WSSe (Cm) (-1.6% biaxial strain in the (100) plane) was studied in PBE+D3(BJ), where its longest distance from S to its first shell of neighbours equals 2.409 Å and its strain normal to the (100) plane equals 0.588 %. Measurements on Zr2N2S (P63/mmc) find a volume of 14.47 Å³/atom (diffraction). β-Zr2N2S was studied in PBE, where its volume equals 14.8 Å³ per atom. Within PET-OMat-S (machine-learned potential), Zr2NbCN2 (I4mm) is found to have a bulk modulus of 245 GPa. Ru2SrBaO6 (Amm2, orthorhombic) (uniaxially strained by -0.5% along [001]) was studied in MACE-MPA-0 (machine-learned potential), where its energy relative to the unstrained cell equals 0.143 meV/atom and its uniaxial stress, positive in tension equals -0.705 GPa. Within PBEsol, HgCdK2Cl6 (P4/mmm, tetragonal) (remark: without LO-TO splitting) is found to have a highest zone-center phonon of 255 cm⁻¹. HfCs2S3 (P2_1/m, monoclinic) (uniaxially strained by -0.75% along [001]) was studied in PBE, where its theoretical band gap equals 1.55 eV. SnGe2SiO8 (P-1, triclinic) was studied in PBEsol, where its volume equals 9.7 Å³ per atom. Within rVV10, PtOSe (P3m1, trigonal) is found to have a formation energy of -0.38 eV per atom. Experimentally, unstrained CdSe (hexagonal, P63mc) has a band gap of 1.7 eV. cadmoselite (CdSe) (+1.6% (0001) biaxial strain, out-of-plane dimension fixed) was studied in PBE, where its theoretical band gap equals 0.59 eV. In the lab, unstrained CuScO2 (P63/mmc) shows a = 3.218, c = 11.405 Å (250 K, diffraction). Within PBEsol, hexagonal delafossite CuScO2 ((10-10) plane strained biaxially by -2.4%) is found to have a lattice constant c of 11.01 Å, a density of 4.786 g/cm³, a mean distance to the nearest neighbour of 1.854 Å, a shortest distance from O to its first shell of neighbours of 1.780 Å, a longest distance from O to its first shell of neighbours of 1.780 Å and a strain normal to the (10-10) plane of 2.087 %. As measured, InSb (F-43m) has a highest zone-centre phonon of 184.8 cm⁻¹. Within PBEsol, InSb (Pa-3, cubic) (remark: without LO-TO splitting) is found to have a highest zone-center phonon of 168 cm⁻¹. Within r²SCAN, W2Ti2STe7 (Cm) is found to have a density of states within about 0.4 eV of the Fermi level of 0.622 states/eV per atom. In experiments on ZrN (Fm-3m), the density is 7.32 g/cm³ (fcc) and a = 4.574 Å (cubic). Within PBE, B1 ZrN is found to have a density of 7.209 g/cm³, a mean distance to the nearest neighbour of 2.297 Å, a lattice constant a of 4.594 Å and a mean distance from the Zr site to its 6 nearest neighbours of 2.297 Å. rutile VO2 (P42/mnm) was studied in MACE-MPA-0 (machine-learned potential), where its shear modulus (Hill average) equals 85.20 GPa, its Young's modulus (Hill average) equals 225.2 GPa, its elastic constant C11 equals 272.8 GPa, its elastic constant C12 equals 166.8 GPa, its elastic constant C13 equals 169.9 GPa and its elastic constant C33 equals 344.7 GPa. Al3Zr (Pm-3m, cubic) (fixed RhAl3 cell) was studied in PBE, where its density of states within about 0.2 eV of the Fermi level equals 0.384 states/eV per atom, its mean Fermi velocity equals 7.953 10⁵ m/s, its Drude plasma energy (mean over directions) equals 7.119 eV and its resistivity times mean free path, ρλ (mean over directions) equals 9.009 10⁻¹⁶ Ω m². Within EAM (force field), L1₀-ordered AgAu (uniaxially strained by -1.5% along [100]) is found to have an energy relative to the unstrained cell of 1.470 meV/atom and a uniaxial stress, positive in tension of -1.936 GPa. NbVO4 (P2_1/c, monoclinic) was studied in PET-OMat-S (machine-learned potential), where its volume equals 10.7 Å³ per atom. A two-dimensional crystal of InTe was studied in r2SCAN+D4+SOC, where its electron affinity equals 3.72 eV. Hf2CN (Pm, monoclinic) (+3.6% shear deformation between [001] and [100]) was studied in CHGNet 0.3.0 (machine-learned potential), where its energy relative to the unstrained cell equals 3.614 meV/atom and its shear stress equals 2.668 GPa. Within PBE, GeIn2S2Te2 (Imm2, orthorhombic) (fixed GeBi2S2Te2 cell) is found to have a density of states within about 0.2 eV of the Fermi level of 0.361 states/eV per atom. Ru6ZrSrSi4 (P6/mmm, hexagonal) was studied in MACE-MPA-0 (machine-learned potential), where its volume equals 16.4 Å³ per atom. MoHfP2 (P-3m1) was studied in SCAN, where its formation energy equals -0.86 eV per atom. SnGeSi2O8 (Cmm2, orthorhombic) ((100) plane strained biaxially by +1.6%) was studied in SevenNet-l3i5 (machine-learned potential), where its volume equals 9.7 Å³ per atom. Within PBE, ScTa (P-3m1) is found to have a volume of 20.6 Å³ per atom.